Simulation summary

Compound; Symmetry; System; Functional; Remark; Mean atomic volume [Å^3/atom]; observed
B2 MgAg; Pm-3m, cubic; ε_biax = +1.5% in the (001) plane; PW91; -; 18.7; unstrained MgAg (Pm-3m): volume = 17.64 Å³/atom (diffraction)
SrBiSbO6; P312, trigonal; pressurized to 20 GPa; GGA-PBE; -; 13.2; -
rock-salt InN; Fm-3m; -; DFT-LDA; -; 12.4; InN (P63mc): volume = 15.39 Å³/atom (diffraction)
SiSn; P63mc, hexagonal; -; GFN1-xTB (tight binding); -; 27.5; -
silicon carbide (SiC); Pmm2, orthorhombic; ε_biax = -1.2% in the (010) plane; MEAM (force field); -; 10.4; unstrained SiC (R3m): volume = 10.36 Å³/atom (diffraction)
Al3V2As3; R32, rhombohedral; collinear AFM, moments changing sign from one (10-10) plane to the next; GGA-PBEsol; -; 15.2; -
SrPbZrNbO6; P4mm, tetragonal; pressurized to 5 GPa; GGA-PBEsol; -; 13.3; -
SnGe2Si3N8; Pm, monoclinic; ε_biax = -2.4% in the (010) plane; GGA-PBE; -; 11.7; -
AlPO4; I-4; -; WC; -; 15.8; volume = 12.94 Å³/atom (diffraction)
HfSi2N4; Cc, monoclinic; ε_[100] = -1.2%, uniaxial; PET-OMAD-S (machine-learned potential); -; 10.5; -
Cr3Te; Fm-3m, cubic; -; DFT-LDA; -; 12.8; -
Ag3Sb; Pmm2; +2% uniaxial strain along [001]; GGA-PBEsol; -; 18.9; unstrained Ag3Sb (Pmm2): volume = 18.69 Å³/atom (diffraction)
CoCu; Pmmn, orthorhombic; -; GGA-PBEsol; -; 10.8; -
In6P5As; Cm, monoclinic; ε_[001] = -1%, uniaxial; GFN1-xTB (tight binding); -; 26.7; -
SnAl2; Pnnm, orthorhombic; -; vdW-DF; doubtful: it relaxed to a cell whose proportions differ from the given one's by over 8%; 26.2; -
Pb4IBr7; Cm, monoclinic; -; GGA-PBEsol; -; 36.8; -
RuMoN; P4/nmm, tetragonal; -; MACE-MPA-0 (machine-learned potential); doubtful: it relaxed to a cell whose proportions differ from the given one's by over 8%; 11.5; -
NaLiSiH6; F-43m, cubic; ε_[111] = -0.5%, uniaxial; GGA-PBE; -; 9.7; -
alpha-LiSiNO; -; ε_[010] = -1.2%, uniaxial; r²SCAN+D3(BJ)-ATM; -; 9.6; -
Ag2CuPb; P-6m2, hexagonal; pressurized to 4 GPa; r²SCAN; -; 18.5; -
Sr2MgOsO6; Fm-3m, cubic; -; GGA-PBEsol; -; 12.2; -
SrCaAsI; Pmm2, orthorhombic; -; PET-OMat-S (machine-learned potential); -; 45.5; -
NaIF2; R-3m; -; PBEsol+D3(BJ); -; 20.5; -
spinel sodium tungstate; -; -; GGA-PBE; -; 14.1; volume = 13.59 Å³/atom (298 K, diffraction)